Calculated properties

compound  space group  case  theory  remark  result  observed
Al2GaPAs2  Imm2  -2% (100) biaxial strain  r2SCAN meta-GGA  -  computed minimum vertical band gap 2.036 eV  -
Pb2SnTeO4Br2  Amm2  -2.4% (100) biaxial strain  r²SCAN+SOC  -  computed minimum vertical band gap 1.844 eV  -
Zn5OTe4  I-4  -  evGW0@r²SCAN  -  computed minimum vertical band gap 1.661 eV; median optical excitation energy 5.343 eV  -
YNbS4  C2/c  -  PBE0  -  computed minimum vertical band gap 1.865 eV  -
gallium monosulfide (GaS)  R-3m  -  r²SCAN+rVV10  -  computed minimum vertical band gap 2.115 eV  GaS (3-layer polytype, R-3m): band gap 2.55 eV (film, room-temperature photoluminescence)
HfMg2GeO6  R3  uniaxial ε_[0001] = +3.6%, ε⊥ = 0  HSE06 hybrid DFT  -  computed minimum vertical band gap 5.713 eV; directional harmonic mean hole mass ⟨1/mh*⟩⁻¹ 1.467 m₀; elastic strain energy 10.08 meV/atom; stress along the uniaxial loading direction (positive for tension) 8.764 GPa  -
Zn5Hg3S6Te2  P3m1  [0001] axis strained uniaxially by -1%  r2SCAN meta-GGA  -  computed minimum vertical band gap 0.196 eV  -
Ge6SnTe8  R-3  -  r²SCAN50  doubtful  computed minimum vertical band gap 2.035 eV  -
LuAl2CNO  R-3m  -  HSE06 hybrid DFT  -  computed minimum vertical band gap 2.137 eV  -
MoHgBa2O6  Fm-3m  -  r²SCAN+rVV10  -  computed minimum vertical band gap 2.411 eV  -
Hg2CdS3  Cc  -  r2SCAN meta-GGA  -  computed minimum vertical band gap 0.335 eV  -
Cs2O  R-3m  -  HSE06+D3(BJ)  -  computed minimum vertical band gap 2.671 eV  -
Cu2LuLaCa2Se6  Pm  -  r2SCAN meta-GGA  -  computed minimum vertical band gap 0.782 eV  -
C40H24S2  P-1  at 3 GPa  SCC-DFTB+LJ (tight binding)  -  computed minimum vertical band gap 0.914 eV  C40H24S2 (P-1): optical gap 1.81 eV (film, UV-vis absorption onset)
PtHf3Se8  P-3m1  -  HSE06+D3(BJ)  -  computed minimum vertical band gap 1.709 eV  -
ilmenite-type VCuO3  R-3  [0001] axis strained uniaxially by +1.5%  HSE06 hybrid DFT  -  computed minimum vertical band gap 1.492 eV  -
Ti3HfO8  Cm  -  GGA-PBEsol  -  computed minimum vertical band gap 2.570 eV  -
Al2InScN4  Cmmm  at a pressure of 6 GPa  mBJ  -  computed minimum vertical band gap 3.699 eV  -
La2CuP2O  C2/m  -0.5% biaxial strain in the (001) plane  HSE06 hybrid DFT  -  computed minimum vertical band gap 0.462 eV  -
CI3F  Pnma  at a pressure of 4.5 GPa  HSE06+D3(BJ)  -  computed minimum vertical band gap 2.610 eV; directional harmonic mean hole mass ⟨1/mh*⟩⁻¹ 0.728 m₀  -
C24H16S2  P21/c  at a pressure of 2 GPa  DD-r²SCANH  -  computed minimum vertical band gap 3.075 eV  -
CdAt2  I-42d  -  r2SCAN meta-GGA  -  computed minimum vertical band gap 2.002 eV  -
MgPbS2  P3m1  at a pressure of 2 GPa  HSE06@PBE  -  computed minimum vertical band gap 2.119 eV  -
MgZn5S4Se2  P3m1  at 3 GPa  DD-r²SCANH  -  computed minimum vertical band gap 3.367 eV  -
TiZr2S5Se  Cm  -0.75% biaxial strain in the (001) plane  HSE06+D3(BJ)  -  computed minimum vertical band gap 1.303 eV; median optical excitation energy 4.105 eV  -
beta-beryllium monoxide  -  [100] axis strained uniaxially by -3%  r²SCANh  -  computed minimum vertical band gap 9.156 eV  unstrained BeO (P63mc): band gap 10.6 eV
Ca2MgO2I2  C2/m  -  r2SCAN meta-GGA  -  computed minimum vertical band gap 4.125 eV  -
C14H14N4O6  P-1  uniaxial ε_[010] = +2.4%, ε⊥ = 0  RS-DDH  -  computed minimum vertical band gap 5.135 eV  -
PdBaO3  P63mc  -  HSE06 hybrid DFT  -  computed minimum vertical band gap 3.659 eV  -
SrBaGeS4  P21/m  -  B1WC  -  computed minimum vertical band gap 3.699 eV  -
Pb3Te2Br2  C2/m  -  r²SCAN0  -  computed minimum vertical band gap 2.434 eV; median optical excitation energy 4.448 eV  -
Ag2LaSbTe3S  Pm  on the lattice of Na2LaSbTe3S  evGW@r²SCAN  -  computed minimum vertical band gap 1.610 eV  -